Calculated properties

| Compound | Symmetry | Case | Functional | Remark | Result | measured |
|---|---|---|---|---|---|---|
| ilmenite AgSbO3 | - | - | r²SCANh | - | computed least direct gap 1.65 eV; density 6.72 g/cm³; energy above competing phases 24 meV/atom | AgSbO3 (Fd-3m): band gap 2.3 eV (powder, spectroscopic ellipsometry) |
| zircon-type CrErO4 | - | - | DFT-r2SCAN | 4f moments left out | largest atomic moment 0.81 μB; magnetisation 0.15 T; lead of parallel spins over the best other order 17 meV per magnetic atom | - |
| monoclinic ZnMg2Se2S | Cc | - | DFT-r2SCAN | - | net moment 0.00 μB/atom | - |
| rhombohedral HgMg4S5 | R3m | - | r²SCAN+rVV10 | - | density 3.29 g/cm³; energy above competing phases 61 meV/atom; cohesive energy 3.69 eV/atom | - |
| orthorhombic AlCd2AgS4 | Pmn21 | temperature: 600, bands: hse06, carriers: holes, doping: 19 | r²SCAN's bands fitted to HSE06's (with spin-orbit coupling) | - | band gap of the bands used, in HSE06 with spin-orbit coupling 2.64 eV | - |
| Ti4MoC5 | R-3m | element: Mo | r²SCAN, harmonic | - | root-mean-square displacement of Mo along one axis at 298 K by r2SCAN 0.061 Å | - |
| chalcopyrite BeGeAs2(116) surface | - | - | DFT-r2SCAN | - | surface energy 1.00 J/m2 | - |
| BaIn2Sb4 | Pnma | - | Boltzmann equation in r²SCAN+rVV10 | - | share of the lattice thermal conductivity that is tunnelling between modes at 300 K by the Boltzmann equation in r2SCAN 11.65 %; ratio of the best direction's lattice thermal conductivity to the worst's at 300 K by the Boltzmann equation in r2SCAN 2.58; lattice thermal conductivity in its worst direction at 300 K by the Boltzmann equation in r2SCAN 0.62 W/(m K); mean width of the phonons, as a share of their frequency, at 300 K by the Boltzmann equation in r2SCAN 1.81 %; mean lattice thermal conductivity at 300 K by the Boltzmann equation in r2SCAN 1.03 W/(m K) | thermal conductivity 1.7 W/(m K) (298 K, total, ingot sample, p-type) |